Simulation summary

| Formula | Space group | System | Method | Remark | Mean atomic volume [Å^3/atom] | experimental value |
|---|---|---|---|---|---|---|
| Fe2Ni | I4/mmm | 4.5 GPa | PET-OMat-S (machine-learned potential) | - | 11.1 | - |
| Mg2CdZnO4 | P4/mmm | biaxially strained by -3% in the (001) plane | DFT-LDA | - | 10.0 | - |
| Ag5PS4 | Cmc2_1 | - | DFT (PBEsol) | - | 19.4 | - |
| ScCu2AlO4 | P-3m1 | - | MACE-MPA-0 (machine-learned potential) | - | 11.8 | - |
| platinum dioxide | P6_3mc | ε_[1-100] = -1%, uniaxial | PBE+D3(BJ) | - | 12.0 | - |
| HfTiNi2Sn2 | Pmn2_1 | - | PET-MAD-S 1.6 (machine-learned potential) | - | 17.9 | - |
| dicobalt silicide | P6_3/mmc | 16 GPa | PET-OMAD-S (machine-learned potential) | - | 9.7 | Co2Si (Pnma) at ambient pressure: volume 10.89 Å³/atom (diffraction) |
| MgHgSe2 | Pm | biaxially strained by -0.5% in the (001) plane | PET-OMat-S+D3(BJ) (machine-learned potential) | - | 27.5 | - |
| NiZnSe2 | R-3m | - | r2SCAN meta-GGA | - | 16.9 | - |
| trititanium aluminide | P6_3/mmc | biaxially strained by -0.75% in the (0001) plane | DFT (PBEsol) | - | 15.9 | unstrained Ti3Al (P63/mmc): volume 16.72 Å³/atom (300 K, diffraction) |
| ZrTi3S8 | C222 | biaxially strained by -0.5% in the (001) plane | DFT (PBE) | - | 21.1 | - |
| In8N5P3 | P3m1 | - | DFT (PBE) | - | 19.4 | - |
| Ag2TaNbO6 | R-3 | - | DFT (PBE) | - | 12.4 | - |
| LiIn | Pm-3m | - | MACE-MPA-0 (machine-learned potential) | - | 19.5 | LiIn (Fd-3m): volume 19.53 Å³/atom (diffraction) |
| ZnHgSeTe | Pmm2 | biaxially strained by +4.5% in the (001) plane | PET-MAD-S 1.6+D3(BJ) (machine-learned potential) | - | 29.1 | - |
| Ba4ScSbTa2O12 | P4/mmm | - | DFT (PBEsol) | - | 14.3 | - |
| rocksalt rubidium fluoride | - | - | DFT (PBE) | - | 23.7 | volume 22.43 Å³/atom (diffraction) |
| Al2PAs | P3m1 | -3% biaxial strain in the (11-20) plane | SevenNet-0 (machine-learned potential) | - | 21.4 | - |
| In5Ga3O12 | P1 | biaxially strained by -1% in the (001) plane | DFT (PBE) | - | 11.5 | - |
| rutile tungsten dioxide | P4_2/mnm | - | r2SCAN meta-GGA | - | 11.1 | WO2 (P21/c): volume 11.09 Å³/atom (diffraction) |
| ZrHfN2 | Pmmn | - | DFT-LDA | - | 11.4 | - |
| Nb2CN | Imma | ε_[100] = +1%, uniaxial | DFT (PBE) | - | 11.1 | - |
| EuMn2Sb2 | P3m1 | 6 GPa | DFT (PBE) | - | 23.4 | EuMn2Sb2 (P-3m1) at ambient pressure: volume 27.71 Å³/atom (diffraction) |
| GaPNSb | P3m1 | - | SevenNet-0 (machine-learned potential) | doubtful: it relaxed to a cell whose proportions differ from the given one's by over 8% | 19.8 | - |